First-principles data

crystal, space group, system, experiment, functional, remark, result
monoclinic Ga4TeSe3, "Cm, monoclinic", -, -, SevenNet-0+D3(BJ) (machine-learned potential), -, atomic volume 26 Å³/atom
LaLuO3, R-3c, -, "LaLuO3 (Pnma): optical gap 5.6 eV (at an unstated temperature, on a single crystal)", DFT (PBEsol), -, calculated band-gap energy 3.8 eV
tetragonal RuScSr2O6, "P4/mmm, tetragonal", -, -, SevenNet-0 (machine-learned potential), -, atomic volume 13 Å³/atom
cubic Cs3SO4H, "P-43m, cubic", +1% uniaxial strain along [111], -, DD-PBE0, -, calculated band-gap energy 5.5 eV
TiGa7, Fm-3m, -1% biaxial strain in the (001) plane, -, HSE06 hybrid DFT, -, density of states within about 0.2 eV of the Fermi energy 0.485 states/eV per atom; ΔE vs. the undeformed cell 0.704 meV per atom; average in-plane stress (tensile positive) -0.693 GPa
Zn2SiO4, I-42d, at 5 GPa, "Zn2SiO4 (willemite, R-3) at ambient pressure: band gap 5.4 eV", r2SCANh, -, calculated minimum direct band gap 4.525 eV
monoclinic MnGe3SSe3, "Cm, monoclinic", -, -, PBEsol+SOC, not the ground state, net magnetization 0.6 μ_B/atom
hexagonal NbNaSe2, "P-6m2, hexagonal", -, -, HISS+SOC, doubtful, directional harmonic mean hole mass ⟨1/m_h*⟩⁻¹ 0.389 m_0
AgCo4Ni3, P3m1, -2.25% biaxial strain in the (0001) plane, -, HSEsol, "doubtful: the cells may be in different spin or electronic states, so their differences needn't come from the stated change", net magnetization 1.3 μ_B/atom
Ti3NbMn4, Pmmm, -, -, revTPSS, doubtful: it includes the strain energy of another functional's geometry, formation energy -0.2 eV per atom
rhombohedral BiAgTe2, "R-3m, rhombohedral", started as P-3m1, -, HSE06 hybrid DFT, doubtful: it includes the strain energy of another functional's geometry, formation energy -0.2 eV per atom
trigonal Zr6CO2, "P-31m, trigonal", -, -, r2SCAN meta-GGA, -, formation energy -1.5 eV per atom